First-principles data

DFT (r2SCAN) run on hexagonal Pd2Pt3Ga (11-20) [P6_3/mcm] finished: surface formation energy = 1.57 J/m2
hybrid DFT (HSE06) run on orthorhombic K3NbS4 [Pnma] finished: computed minimum direct energy gap = 3.31 eV
r2SCAN+rVV10 run on triclinic Ta5Si3As [P-1] finished: cell volume per atom = 16.0 Å³/atom
DFT (r2SCAN) run on FeO2 [P42/mnm] finished: cell volume per atom = 9.8 Å³/atom [measured: FeO2 (P1): volume = 14.21 Å³/atom (diffraction)]
Our DFT code (LDA) run on (001) surface of Sn-containing Si at +1% strain and a relative H chemical potential of −0.38 eV finished: surface energy σ = 0.687 J/m2, absolute chemical potential offset from the nearest phase boundary = 0.17 eV, segregation energy E_seg = -0.164 eV
DFT (r2SCAN) run on orthorhombic V3AsN [Cmcm] finished: largest atom-resolved magnetic moment = 0.93 μB, saturation magnetisation μ_0M_s = 0.00 T, magnitude of the spin polarization at the Fermi level = 0.0 %, FM stabilisation energy against the most favourable competing order = -15 meV per magnetic atom
r2SCAN, with faces that a learned potential relaxed and DFT didn't run on tetragonal EuOs2P2 [I4/mmm], face: (0 0 1) finished: E_f (5 nm NP, from slabs relaxed by MLIP, not DFT) = -0.564 eV/atom
DFT (r2SCAN) run on cubic OsBe [Pm-3m] finished: computed bandgap energy = 0.00 eV
r2SCAN+D4 run on CdCl2 [Pnnm] finished: cell volume per atom = 24.6 Å³/atom [measured: CdCl2 (R-3m): volume = 24.94 Å³/atom (diffraction)]
VASP (PBEsol with hybrid band edges) run on ZnSe (dopant: Li, doping density: 10^18/cm³, growth: 500 °C at anion share 1) finished: log₁₀(p/cm⁻³) = 14.68, log10 of the compensating charge density in e/cm³ = 17.67, μ − μ_sat = -0.161 eV
r2SCAN+rVV10 run on tetragonal CsAgBr2 [P-4m2] finished: computed bandgap energy = 2.51 eV
PET-MAD corrected by r2SCAN, by classical dynamics run on rhombohedral Y2PaPO4 [R-3m], element: O, temperature: 1200, vacancies: 2 finished: log₁₀ σ_O (ionic, 1200 K, 2% of O sites vacant, value or upper limit) = -0.96 log₁₀ of S/cm, Ea for O diffusion (2% O-site vacancies, DFT-corrected MLIP-MD) = 0.43 eV
DFT (PBE) run on orthorhombic K2Th5Si12 (001) [Immm] finished: surface formation energy = 0.06 J/m2
DFT (r2SCAN) run on tetragonal YbHCl [P4/nmm] finished: E_f = -1.70 eV/atom
r2SCAN+rVV10 run on monoclinic LiBiO2 [C2/c] finished: net spin moment = 0.00 Bohr magnetons per atom
hybrid DFT (HSE06) run on hexagonal ScAlCS [P6_3mc] finished: computed minimum direct energy gap = 2.52 eV
VASP (PBEsol) run on magnesium-doped BP containing 40 mol% BAs, with a dopant concentration of 10^17.15 cm⁻³, after growth in 10^−3 bar of hydrogen at 900 °C and anion share 0 followed by annealing at 575 °C finished: log₁₀(p/cm⁻³) = 16.77, acceptor transition level relative to the VBM = 0.136 eV, log10 of the compensating charge density in e/cm³ = 14.31, μ − μ_sat = 2.87 eV
rev-vdW-DF2 run on TiO2 [Pmmn] finished: cell volume per atom = 11.4 Å³/atom [measured: TiO2 (P42/mnm): volume = 10.39 Å³/atom (300 K, diffraction)]
r2SCAN+D4 run on monoclinic Al2SeS [P2/m] finished: net spin moment = 0.00 Bohr magnetons per atom
DFT (r2SCAN) run on monoclinic La2RhSi2 [C2/m] finished: largest atom-resolved magnetic moment = 0.18 μB, saturation magnetisation μ_0M_s = 0.00 T, magnitude of the spin polarization at the Fermi level = 0.0 %, FM stabilisation energy against the most favourable competing order = -4 meV per magnetic atom
r2SCAN+rVV10 run on rhombohedral Ba5Al4Si4H6 [R-3m] finished: net spin moment = 0.00 Bohr magnetons per atom
hybrid DFT (HSE06) run on cubic As4XeKrO6 [F-43m] finished: computed minimum direct energy gap = 5.19 eV
an optimally tuned hybrid (PBE-based) run on tetragonal Na2Tl2OBr2 [I4/mmm] finished: tuned short-range Hartree–Fock exchange fraction = 20.6 %, second central moment of the Wannier function used in the tuning procedure = 1.19 Å²
Our DFT code (r2SCAN) run on GaSb, doped with 10^19.35 cm⁻³ Zn, grown at 400 °C with anion share 0.5 and 10^−4 bar of hydrogen, annealed at 350 °C (remark: an upper limit) finished: log10 of the compensating charge density in e/cm³ = 12